Calculated properties

According to revTPSS, NiSiP₂ [P-4m2] has an atomic volume of 16.6 Å³/atom.
At the r2SCAN level, PdTiBa₂O₆ [Fm-3m] shows an atomic volume of 12.8 Å³/atom.
According to r2SCAN, Zn3V2O8 [P-1] (at 10 GPa) has a longest V bond length in the first coordination shell of 1.728 Å and a ΔV/V_0 of -14.49 %.
At the EAM (force field) level, Co₃Mo [Pmmn] (remark: doubtful: it relaxed to a cell whose proportions differ from the given one's by over 8%) shows an atomic volume of 12.1 Å³/atom. When Co3Mo (P63/mmc) is measured, the volume is 11.69 Å³/atom (diffraction).
At the PET-OMat-S (machine-learned potential) level, wurtzite-stannite CdCu₂SiSe₄ (-1% uniaxial strain along [100]) shows a lowest ω_opt(Γ) (< 0 if imaginary) of 32.32 cm⁻¹.
According to rVV10, MnMg₂I₆ [C2/m] (remark: doubtful) has an electron band mass of 1.52 m0.
According to HSE06, TiNb7 [P4/mmm] has a formation enthalpy of 0.03 eV per atom.
At the EAM (force field) level, Ta2PtAg3 [R-3m] shows an incompressibility of 163 GPa.
According to HSE06, GaMo₂C [R3m] has a DOS near E_F (about ±0.2 eV) of 0.361 states/eV per atom and a mean magnitude of the group velocity on the Fermi surface of 5.960 10⁵ m/s.
According to HSE06, Ti₂YN₃ [I4/mmm] (at 6 GPa) (remark: without LO-TO splitting) has a highest Γ-point phonon frequency of 628 cm⁻¹.
At the LDA level, PdCd2 [P-3m1] shows a DOS near E_F (about ±0.2 eV) of 0.368 states/eV per atom, a mean magnitude of the group velocity on the Fermi surface of 8.339 10⁵ m/s, a G_Hill of 20.43 GPa, a Young's modulus (Voigt–Reuss–Hill average) of 57.65 GPa, a C11 of 127.0 GPa and a C12 of 94.30 GPa.
According to rVV10, ordered Ge₀.₇₅Si₀.₂₅ [Pmma] (+3% biaxial strain in the (010) plane, other dimensions held) has an energy relative to the unstrained structure of 17.39 meV atom⁻¹ and a mean in-plane stress σ_∥ (positive = tensile) of 3.908 GPa.
At the DSH level, Bi₂Te₂O₇ [C2/m] (+2% uniaxial strain along [100], other dimensions held) shows a computed energy band gap of 4.49 eV.
According to r2SCAN, ZrLaBa₂O₆ [C2/m] (-2.4% uniaxial strain along [010], other dimensions held) has a mean nearest-neighbor separation of 2.230 Å, a shortest Zr–neighbor distance in the first coordination shell of 2.084 Å and a longest Zr bond length in the first coordination shell of 2.108 Å.
According to r2SCAN, CuAgF₆ [R-3] (+1.2% biaxial strain in the (11-20) plane) has a largest local magnetic moment (spin contribution) of 1.061 μ_B, an energy relative to the unstrained structure of 1.111 meV atom⁻¹ and a mean in-plane stress σ_∥ (positive = tensile) of 1.171 GPa.
At the MACE-MPA-0 (machine-learned potential) level, SnCu₂BeTe₄ [I-4] (-1.6% uniaxial strain along [100]) shows an energy relative to the unstrained structure of 0.831 meV atom⁻¹ and a uniaxial stress (+ tensile, − compressive) of -0.597 GPa.
According to HSE06, MoSrF₆ [P312] (+1.6% biaxial strain in the (11-20) plane, other dimensions held) (remark: doubtful: the cells may differ in a second way, such as a distortion that only some of them made, so their differences needn't come from the stated change) has a lowest ω_opt(Γ) (< 0 if imaginary) of 65.80 cm⁻¹.
According to PBEsol, Ca2PdNiZn [Imm2] (at 10 GPa) has a lowest ω_opt(Γ) (< 0 if imaginary) of 109.5 cm⁻¹.
At the LDA level, In₄GeSb₂Te [I-42m] shows a computed energy band gap of 0.00 eV.
At the r²SCAN-L level, Al₃Pt₂W₂Ti [P4mm] shows a formation enthalpy of -0.41 eV per atom.
At the LDA level, cadmium thiogallate (CdGa₂S₄) (remark: doubtful: it includes the strain energy of another functional's geometry) shows a formation enthalpy of -0.76 eV per atom.
According to MACE-MPA-0 (machine-learned potential), BiEr₂Te [R-3m] (at 4.5 GPa) has an atomic volume of 27.8 Å³/atom.
At the r2SCAN level, α-SnS [Pnma] (-1.5% biaxial strain in the (001) plane) shows a computed energy band gap of 1.08 eV. In experiments on unstrained SnS (orthorhombic, Pnma), the band gap is 1.1 eV (approximate).
According to PET-MAD-S 1.6 (machine-learned potential), TiNbSb [P4/nmm] has a lowest ω_opt(Γ) (< 0 if imaginary) of 56.25 cm⁻¹.
According to PBEsol, AgTiZr [I4mm] (-2% uniaxial strain along [100]) (remark: without LO-TO splitting) has a highest Γ-point phonon frequency of 245 cm⁻¹.
At the PBEsol level, ZrTi2Os3 [P-3m1] shows a density ρ of 13.69 g/cm3, a mean nearest-neighbor separation of 2.662 Å, a lattice constant a of 4.417 Å, a cell length c of 5.438 Å, a mean bond length at the Ti site for 8-fold coordination of 2.703 Å and a mean bond length at the Zr site for 8-fold coordination of 2.723 Å.
At the LDA level, Rb2ZrClBr5 [I4mm] shows a formation enthalpy of -1.97 eV per atom.
At the OFR2 level, BaNi3 [R-3m] (-1% uniaxial strain along [0001]) shows a computed energy band gap of 0.00 eV.
At the HSE06 level, TaAg₃S₃Se [R3m] shows a computed direct gap E_g,dir of 3.288 eV and a directionally averaged hole effective mass (harmonic mean) of 0.751 m0.
According to TPSS, alpha-diplatinum silicide has a DOS near E_F (about ±0.4 eV) of 0.274 states/eV per atom.
At the PBEsol level, Al₆P₃As₂Sb [P-4m2] shows an electron band mass of 0.28 m0.
According to PBEsol, TiCoAl [I4mm] (-1.5% uniaxial strain along [001]) has a room-temperature resistivity of 42.7 μΩ cm.